| Formula | Symmetry | System | Theory | Remark | Result | expt. |
|---|---|---|---|---|---|---|
| K2NiF4-type Sr₂ZrO₄ | - | - | PET-MAD-S 1.6 (machine-learned potential) | - | volume 15.5 Å³/atom | - |
| SSeI4 | Cmmm | at 0.5 GPa | rev-vdW-DF2 | - | lattice constant a 10.80 Å; lattice constant b 10.91 Å; lattice constant c 3.808 Å; density 4.580 g/cm³; mean distance to the nearest neighbour 2.769 Å; shortest distance from I to its first shell of neighbours 2.725 Å | - |
| 4H-ZnS | - | +1.5% equibiaxial strain in (0001), other strain components zero | DFT (LDA) | - | mean distance to the nearest neighbour 2.315 Å; shortest distance from Zn to its first shell of neighbours 2.312 Å; longest distance from Zn to its first shell of neighbours 2.322 Å | - |
| La₂BiSb₃ | Aem2 | - | DFT (PBEsol) | - | volume 30.0 Å³/atom | - |
| GaAlN₂ | Pmn2₁ | - | GLLB-SC | - | hole mass (harmonic mean over directions) 0.615 m_e | - |
| BaSrTi₂O₆ | Fm-3m | - | WC | - | theoretical smallest direct gap 1.722 eV | BaSrTi2O6 (alloy, Pm-3m): smallest direct gap = 3.96 eV (film, optical transmittance) |
| rock salt MnO | Fm-3m | - | DFT (PBEsol) | not the ground state | volume 10.2 Å³/atom | volume = 10.99 Å³/atom (diffraction) |
| Sn2CGe | P3m1 | - | MACE-MPA-0 (machine-learned potential) | without LO-TO splitting | highest zone-center phonon 493 cm-1 | - |